We ran PET-OMAD-S (machine-learned potential) on Ta2NbWRu2 in Cmmm (+3% uniaxial strain along [001]) (remark: without LO-TO splitting) and found that its highest phonon wavenumber at q = 0 (without LO–TO splitting) is 226 cm⁻¹.

We ran PET-MAD-S 1.6 (machine-learned potential) on Ca2PdCuAl4 in Amm2 (remark: without LO-TO splitting) and found that its highest phonon wavenumber at q = 0 (without LO–TO splitting) is 330 cm⁻¹.

We ran PBEsol on LaPtSbO6 in P312 (ε_biax = +0.8% in the (0001) plane) (remark: without LO-TO splitting) and found that its highest phonon wavenumber at q = 0 (without LO–TO splitting) is 657 cm⁻¹.

We ran PBEsol on LiNbO3-type zinc metatitanate (remark: without LO-TO splitting) and found that its highest phonon wavenumber at q = 0 (without LO–TO splitting) is 767 cm⁻¹.

When YPd2Al in P63/mmc (at 9 GPa) is calculated with HSE12 (remark: without LO-TO splitting), the highest phonon wavenumber at q = 0 (without LO–TO splitting) is 316 cm⁻¹.

When Nb2Fe in I4/mcm is calculated with HSE06 (remark: without LO-TO splitting), the highest phonon wavenumber at q = 0 (without LO–TO splitting) is 334 cm⁻¹.

When Ta2TiSi2C5 in P3m1 (ε_biax = -3% in the (11-20) plane) is calculated with PET-OMAD-S (machine-learned potential) (remark: without LO-TO splitting), the highest phonon wavenumber at q = 0 (without LO–TO splitting) is 830 cm⁻¹.

We ran PBEsol on ScRhCu4 in F-43m (remark: without LO-TO splitting) and found that its highest phonon wavenumber at q = 0 (without LO–TO splitting) is 361 cm⁻¹.

We ran r²SCAN on MgTi2Pt3 in P4/mmm (remark: without LO-TO splitting) and found that its highest phonon wavenumber at q = 0 (without LO–TO splitting) is 300 cm⁻¹.

We ran r²SCAN on Ti3Ge5As in C2 (remark: without LO-TO splitting) and found that its highest phonon wavenumber at q = 0 (without LO–TO splitting) is 279 cm⁻¹.

We ran PBEsol on cadmium diphosphide in P63/mmc (remark: without LO-TO splitting) and found that its highest phonon wavenumber at q = 0 (without LO–TO splitting) is 533 cm⁻¹. Measurements on CdP2 (P43212) find a highest zone-centre phonon of 465.7 cm⁻¹ (single crystal, infrared reflectance).

We ran GFN1-xTB (tight binding) on Ga5AlP4As2 in P3m1 (-1% [11-20] uniaxial strain) (remark: without LO-TO splitting) and found that its highest phonon wavenumber at q = 0 (without LO–TO splitting) is 385 cm⁻¹.